First-principles data

Experiment gives unstrained PdPtF6 (R-3) a volume of 13.11 Å³/atom (diffraction). According to MACE-MPA-0 (machine-learned potential), PdPtF6 (#148) (uniaxial strain ∥ [0001]: -0.5%) has a volume of 14.7 Å³/atom. According to MACE-MPA-0 (machine-learned potential), BaHOCl (P63mc) has a volume of 23.2 Å³/atom. Measurements on BeH2 (Ibam) find a volume of 8.09 Å³/atom (diffraction). At the r²SCAN level, beryllium hydride (#122) shows a volume of 8.1 Å³/atom. At the r²SCAN+D3(BJ) level, BiGaSO6 (P312) shows a volume of 11.2 Å³/atom. According to HSE06, Lu2Zr2Se7 (#227) has a volume of 26.6 Å³/atom. According to HSE06, RhCu7 (#225) has a volume of 12.2 Å³/atom. At the r²SCAN+SOC level, La5LuIn2N2 (#139) shows a volume of 26.0 Å³/atom. At the optB86b-vdW level, WRu2Ni (#123) shows a volume of 13.3 Å³/atom. According to r²SCAN, Cd4MgBeSe5Te (#8) has a volume of 27.3 Å³/atom. According to GGA-PBEsol, InAu2Sb (#166) has a volume of 22.3 Å³/atom. At the HSE06 level, TiSiCSn (#160) shows a volume of 17.9 Å³/atom. When unstrained CeO2 (Fm-3m) is measured, the volume is 13.18 Å³/atom (298 K, diffraction). At the GGA-PBEsol level, cubic ceria (+1% (111) biaxial strain) shows a volume of 13.2 Å³/atom. At the HSE06 level, Mg2AsCl (#123) shows a volume of 20.2 Å³/atom. At the SG4 level, TiTaWMo (#35) shows a volume of 16.1 Å³/atom. At the GGA-PBEsol level, Sn4Se3Te (R-3m) shows a volume of 27.4 Å³/atom. According to r²SCAN+SOC, CdGa4Sb4Se (#160) has a volume of 28.9 Å³/atom.